Computed values

Within r2SCAN+SOC, Sn at the Au position in Nb3Au2 intermetallic (space group #139) (1 in 10) is found to have a substitutional energy of 0.49 eV.
LiCuGa2Se4 (lithium copper gallium selenide) (space group #121) was studied in HSE06 hybrid DFT, where its ΔE_f equals -0.82 eV/atom.
Co at the Ni position (site 3 of 5) in Ni12AlAs3 (nickel aluminum arsenide) (space group #123) (8.33% Co) was studied in HSE06 hybrid DFT, where its electronic density of states near the Fermi level (within about 0.4 eV) equals 0.193 states/eV per atom, its spin polarization ratio near the Fermi energy equals 43.12 %, its total magnetic moment per cell equals 8.806 μ_B and its maximum site-projected spin moment equals 1.852 μ_B.
Within r2SCAN+D3(BJ), a sheet of Mo5Se8Te2 (space group Cm) (1 layer) is found to have a nearest-neighbor distance averaged over all atoms of 2.548 Å, a thickness between the outermost atoms of 3.842 Å, a lattice parameter along the a axis of 3.350 Å and a lattice parameter b of 28.94 Å.
A neutral vacant Cu site (site 3 of 5) in NiCu15 intermetallic (space group #187) (48-atom cell) was studied in GGA-PBEsol, where its electronic density of states near the Fermi level (within about 0.4 eV) equals 0.380 states/eV per atom.
A neutral vacant Zn site in Y2ZnAl intermetallic (space group #38) (24-atom cell) was studied in r2SCAN+D3(BJ), where its electronic density of states near the Fermi level (within about 0.4 eV) equals 0.941 states/eV per atom.
Within BLYP, the (010) facet of RbVO3 (rubidium vanadium oxide) (space group #57) (5.7 Å film) is found to have a calculated energy gap of 3.04 eV. Experiment gives bulk RbVO3 (Pbcm) a band gap of 3.1 eV (powder, 295 K, diffuse reflectance).
Within PET-OMat-S+D3(BJ) (machine-learned potential), ordered Ba4As2Se0.5S0.5 (space group #216) is found to have a highest zone-center phonon frequency of the computed cell of 162.0 cm-1 and an alloy formation enthalpy from the Fd-3m parent compounds Ba4As2S and Ba4As2Se of 0.825 meV/atom.
Within vdW-DF3-opt1, the (110) surface of Mg2Rh (space group Cmcm) (12.4 Å film) is found to have a work function Φ of 3.79 eV.
Within HSE06 hybrid DFT, CdGeAsP (space group I212121) is found to have a calculated energy gap of 1.08 eV.
Within GGA-PBEsol, La at the Ca position (next to 6 As and 6 Cu) in Ca3Cu2Ni2As4 (calcium copper nickel arsenide) (space group #164) (1 in 9) is found to have a substitutional energy of -0.40 eV.
Within r2SCAN meta-GGA, a (001) film of LuSn2 (about 8 Å thick) is found to have a work function Φ of 3.97 eV.
Within optB88-vdW, In4Ag7AuBi2Sb2 (space group #8) (remark: doubtful: it includes the strain energy of another functional's geometry) is found to have an alloy formation enthalpy from the Amm2 parent compounds In2Au4BiSb and In2Ag4BiSb of 0.299 meV/atom.
Ta5Rh (space group Cmmm) was studied in r2SCAN+SOC, where its calculated energy gap equals 0.00 eV.
Within DFT-LDA, the (110) surface of IrNi3CuAl5 (space group P4mm) (4.1 Å film) is found to have an electronic density of states near the Fermi level (within about 0.2 eV) of 0.557 states/eV per atom.
Within GGA-PBEsol, Ni at the Au position in Rb3AuSn4 intermetallic (space group #59) (1 in 4) (remark: doubtful) is found to have a total magnetic moment per cell of 0.115 μ_B and a maximum site-projected spin moment of 0.062 μ_B.